Relaxed structures from a DFT study of Be on Si's site in HfSiO4 (I41/amd)

They can include metastable forms and reference structures, such as a clean host or a free molecule. Learned potentials proposed many of the starting structures, and made any amorphous part.

A periodic cell (BeHf16O64Si15, charge +2), relaxed in HSE06 with forces of up to 0.26 eV/Å left:
96
Lattice="6.5812 -6.5812 5.9708 6.5812 6.5812 5.9708 -6.5812 -6.5812 5.9708" pbc="T T T"
O -1.183 -1.576 2.605
O 1.193 -1.569 2.6
Si 0.008 -1.616 3.716
Hf 3.384 1.645 3.765
O 3.281 -2.852 4.149
O 3.286 -0.427 4.15
O -0.004 -2.841 4.78
O 0.054 -0.407 4.788
Hf -0.005 -4.936 5.228
Si 3.295 -1.644 5.229
O -4.548 -4.936 5.618
O -2.101 -4.936 5.644
O 2.096 -4.936 5.644
O 4.54 -4.936 5.614
O 4.533 1.645 5.641
O 2.092 1.645 5.655
O 2.09 -1.649 6.315
O 4.527 -1.646 6.289
Si -3.328 -4.936 6.709
Si 3.323 -4.936 6.714
Hf 0.01 -1.658 6.711
Hf 6.585 -1.487 6.709
Si 3.304 1.645 6.72
Hf 6.585 4.778 6.708
O 0.007 -6.149 7.113
O 6.579 -5.597 7.14
O 6.579 -4.276 7.14
O 0.007 -3.723 7.113
O 6.586 0.456 7.133
O 6.586 2.834 7.133
O -3.338 -6.14 7.801
O 3.342 -6.148 7.789
O -3.338 -3.732 7.801
O 3.342 -3.723 7.789
O 3.326 0.43 7.797
O 3.326 2.86 7.797
Hf -3.277 -8.227 8.211
Hf 3.285 -8.219 8.214
Si 0.026 -4.936 8.185
Hf 3.285 -1.653 8.214
Si 6.577 1.646 8.236
O -1.21 -8.234 8.641
O 1.21 -8.244 8.637
Be 6.471 -4.934 8.616
O 5.398 -1.715 8.576
O 7.774 -1.721 8.57
O -1.21 -1.638 8.641
O 1.21 -1.627 8.637
O -1.188 -4.936 9.265
O 1.222 -4.936 9.269
O 5.367 1.646 9.294
O 7.779 1.646 9.306
O 7.816 -4.936 9.356
O 5.33 -4.935 9.475
Si 0.002 -8.235 9.713
Hf 3.307 -4.936 9.736
Si 6.589 -1.674 9.687
Si 0.002 -1.637 9.712
Hf 3.315 1.645 9.689
Hf 9.835 1.645 9.711
O 3.306 -9.443 10.116
O 3.286 -7.019 10.122
O 3.286 -2.852 10.122
O 9.867 -2.863 10.121
O 3.306 -0.429 10.116
O 9.863 -0.439 10.119
O 0.001 -9.424 10.842
O 0.004 -7.002 10.773
O 0.004 -2.87 10.773
O 6.635 -2.883 10.759
O 0.001 -0.448 10.841
O 6.577 -0.449 10.75
Hf -0.006 -11.517 10.947
Hf 0.019 -4.936 11.146
Si 3.292 -8.232 11.196
Si 3.292 -1.64 11.196
Si 9.876 -1.647 11.2
Hf 6.522 -4.936 11.269
O 2.049 -4.936 11.62
O 4.474 -4.936 11.707
O 2.064 -8.242 12.263
O 4.503 -8.222 12.28
O 4.503 -1.65 12.28
O 2.064 -1.629 12.263
O 8.671 -1.641 12.286
O 11.109 -1.644 12.26
Si 3.236 -4.936 12.726
Hf 6.591 -1.632 12.681
O 6.569 -6.166 13.089
O 6.569 -3.706 13.089
O 3.219 -6.153 13.794
O 3.219 -3.719 13.794
Si 6.572 -4.936 14.116
Hf 3.304 -8.226 14.182
O 5.359 -4.936 15.193
O 7.788 -4.935 15.19

A periodic cell (BeHf16O64Si15, charge +2), relaxed in DD-RSH-CAM with forces of up to 0.28 eV/Å left:
96
Lattice="6.5812 -6.5812 5.9708 6.5812 6.5812 5.9708 -6.5812 -6.5812 5.9708" pbc="T T T"
O -1.184 -1.577 2.602
O 1.178 -1.587 2.606
Si -0.005 -1.614 3.716
Hf 3.269 1.645 3.761
O 3.277 -2.852 4.146
O 3.297 -0.445 4.153
O 0.005 -2.832 4.775
O -0.048 -0.413 4.787
Hf 0.006 -4.936 5.231
Si 3.29 -1.649 5.224
O -4.533 -4.936 5.616
O -2.104 -4.936 5.643
O 2.107 -4.936 5.646
O 4.539 -4.936 5.621
O 2.122 1.645 5.744
O 4.527 1.645 5.655
O 4.511 -1.651 6.289
O 2.089 -1.639 6.308
Si -3.323 -4.936 6.711
Si 3.326 -4.936 6.709
Hf -0.01 -1.658 6.706
Hf 6.579 -1.471 6.704
Hf 6.579 4.762 6.704
Si 3.35 1.645 6.761
O -0.01 -6.141 7.115
O 6.587 -5.588 7.149
O 6.586 -4.284 7.149
O -0.01 -3.731 7.115
O 6.577 0.468 7.134
O 6.577 2.823 7.134
O -3.337 -6.141 7.784
O 3.331 -6.132 7.8
O -3.337 -3.73 7.784
O 3.331 -3.739 7.8
O 3.361 0.437 7.827
O 3.361 2.854 7.827
Hf -3.285 -8.218 8.212
Hf 3.28 -8.222 8.211
Si -0.033 -4.936 8.184
Hf 3.28 -1.65 8.211
Si 6.586 1.646 8.238
O -1.202 -8.244 8.636
O 1.203 -8.233 8.64
Be 6.706 -4.936 8.626
O 5.398 -1.714 8.572
O 7.759 -1.704 8.577
O -1.202 -1.628 8.636
O 1.203 -1.639 8.64
O -1.219 -4.936 9.268
O 1.172 -4.936 9.264
O 5.393 1.646 9.304
O 7.788 1.646 9.293
O 5.361 -4.936 9.355
O 7.836 -4.935 9.49
Si -0.002 -8.233 9.708
Hf 3.175 -4.936 9.732
Si 6.577 -1.677 9.687
Si -0.002 -1.639 9.708
Hf 3.33 1.645 9.718
Hf 9.847 1.645 9.694
O 3.3 -9.421 10.121
O 3.29 -7.01 10.122
O 3.291 -2.861 10.122
O 9.879 -2.846 10.123
O 3.3 -0.451 10.12
O 9.858 -0.439 10.116
O 6.586 -0.458 10.746
O 0 -9.416 10.833
O -0.005 -7.006 10.768
O -0.005 -2.866 10.768
O 6.533 -2.877 10.758
O 0 -0.456 10.833
Hf 0.005 -11.517 10.95
Hf -0.028 -4.936 11.141
Si 3.287 -8.22 11.198
Si 3.287 -1.651 11.198
Si 9.872 -1.641 11.195
Hf 6.659 -4.936 11.279
O 2.053 -4.936 11.614
O 4.48 -4.936 11.622
O 2.062 -8.216 12.255
O 4.483 -8.227 12.283
O 2.062 -1.655 12.255
O 8.67 -1.651 12.279
O 4.483 -1.644 12.283
O 11.092 -1.64 12.26
Si 3.279 -4.936 12.689
Hf 6.571 -1.633 12.677
O 6.599 -6.154 13.092
O 6.599 -3.718 13.092
O 3.258 -6.141 13.767
O 3.258 -3.731 13.766
Si 6.592 -4.936 14.121
Hf 3.296 -8.235 14.183
O 5.388 -4.936 15.195
O 7.792 -4.936 15.199

A periodic cell (BeHf16O64Si15, charge +1, net moment 1 μB), relaxed in DD-RSH-CAM with forces of up to 0.17 eV/Å left:
96
Lattice="6.5812 -6.5812 5.9708 6.5812 6.5812 5.9708 -6.5812 -6.5812 5.9708" pbc="T T T"
O -1.181 -1.6 2.608
O 1.182 -1.6 2.608
Si 0 -1.629 3.721
Hf 3.237 1.645 3.763
O 3.295 -0.448 4.149
O 3.282 -2.852 4.152
O 0 -2.859 4.768
O 0 -0.466 4.826
Hf 0.001 -4.936 5.239
Si 3.296 -1.647 5.226
O -4.533 -4.936 5.609
O -2.109 -4.936 5.641
O 2.109 -4.936 5.641
O 4.534 -4.936 5.61
O 2.11 1.645 5.713
O 4.529 1.645 5.65
O 2.1 -1.651 6.312
O 4.52 -1.645 6.287
Si -3.327 -4.936 6.708
Si 3.327 -4.936 6.708
Hf 0.001 -1.649 6.701
Hf 6.581 -1.471 6.707
Si 3.334 1.645 6.738
Hf 6.581 4.762 6.707
O 0 -6.141 7.115
O 6.582 -5.59 7.149
O 0 -3.73 7.115
O 6.582 0.465 7.132
O 6.582 2.826 7.131
O 6.582 -4.286 7.15
O -3.339 -6.142 7.779
O 3.34 -6.142 7.779
O -3.339 -3.73 7.779
O 3.34 -3.729 7.779
O 3.345 0.437 7.813
O 3.345 2.854 7.813
Hf -3.283 -8.215 8.215
Hf 3.283 -8.215 8.213
Si 0.001 -4.936 8.193
Hf 3.283 -1.656 8.213
Si 6.582 1.646 8.233
O -1.204 -8.244 8.64
O 1.205 -8.244 8.64
O 5.4 -1.691 8.579
O 7.763 -1.691 8.579
O -1.204 -1.628 8.639
O 1.205 -1.628 8.64
Be 6.582 -4.934 8.668
O -1.206 -4.936 9.262
O 1.207 -4.936 9.263
O 5.382 1.646 9.291
O 7.781 1.646 9.291
O 5.349 -4.935 9.448
O 7.815 -4.935 9.448
Si 0 -8.237 9.706
Hf 3.345 -4.936 9.732
Si 6.582 -1.662 9.692
Si 0 -1.635 9.706
Hf 3.32 1.645 9.698
Hf 9.843 1.645 9.7
O 3.3 -9.433 10.123
O 3.287 -7.03 10.12
O 3.287 -2.842 10.12
O 9.877 -2.842 10.12
O 3.3 -0.439 10.123
O 9.863 -0.438 10.123
O 6.581 -0.431 10.738
O 0.001 -9.419 10.832
O 0.001 -7.013 10.768
O 0.001 -2.858 10.768
O 6.581 -2.825 10.797
O 0.001 -0.453 10.831
Hf 0 -11.517 10.953
Hf 0 -4.936 11.111
Si 3.286 -8.229 11.197
Hf 6.582 -4.936 11.208
Si 3.286 -1.643 11.197
Si 9.878 -1.643 11.197
O 2.053 -4.936 11.62
O 4.472 -4.936 11.683
O 2.062 -8.226 12.258
O 4.481 -8.232 12.284
O 2.062 -1.645 12.258
O 4.481 -1.639 12.284
O 8.682 -1.639 12.283
O 11.101 -1.645 12.257
Si 3.248 -4.936 12.709
Hf 6.582 -1.641 12.672
O 6.581 -6.159 13.085
O 6.581 -3.713 13.085
O 3.236 -6.144 13.784
O 3.236 -3.728 13.783
Si 6.582 -4.936 14.103
Hf 3.299 -8.238 14.186
O 5.381 -4.936 15.19
O 7.782 -4.936 15.191
